B1 calcium selenide, 6 GPa by PBEsol -> cell volume per atom 23.1 Å³ per atom
trigonal Zr2TiC3 in #164 by PBEsol -> lattice parameter a 3.225 Å, unit-cell edge length c 7.859 Å, crystal density 6.249 g/cm3, mean NN distance 2.262 Å
CsCl-type MgY, +2.4% [110] uniaxial strain, lateral dimensions fixed by PBEsol -> mean NN distance 3.255 Å, shortest Mg–neighbor distance in the first coordination shell 3.255 Å, d_max from Mg to its first coordination shell 3.307 Å
diamond cubic tin, [110] axis strained uniaxially by -1.6% by PET-OMAD-S (machine-learned potential) -> cell volume per atom 34.6 Å³ per atom [lab value: unstrained Sn (Fd-3m): volume = 34.19 Å³/atom (diffraction)]
TiW2 in P-3m1 by r2SCAN -> cell volume per atom 15.9 Å³ per atom
3C-silver by PBE -> cell volume per atom 17.8 Å³ per atom [lab value: volume = 16.87 Å³/atom (diffraction)]
hexagonal Ni3CuIn2 in #187 by PBEsol (remark: without LO-TO splitting) -> top zone-centre optical mode 277 1/cm
α-GeTe in R3m, -2% biaxial strain in the (0001) plane by HSE06 (remark: doubtful: the step to a band edge, which was taken from another method's bands, may not hold here) -> calculated band gap 0.35 eV [lab value: unstrained GeTe (R3m): optical gap = 0.5 eV]
NiCuAl2 in P4/mmm by PBE -> cell volume per atom 12.6 Å³ per atom
periclase (magnesium oxide), +2% (110) biaxial strain by PET-OMat-S (machine-learned potential) -> strain energy Es 8.347 meV/atom, ⟨σ∥⟩ (tension positive) 6.763 GPa
cubic indium phosphide in #216, +0.75% (111) biaxial strain by MACE-MPA-0 (machine-learned potential) -> strain energy Es 1.232 meV/atom, ⟨σ∥⟩ (tension positive) 0.975 GPa
tetragonal AlB2N3 in #119 by GLLB-SC -> me* 0.45 m₀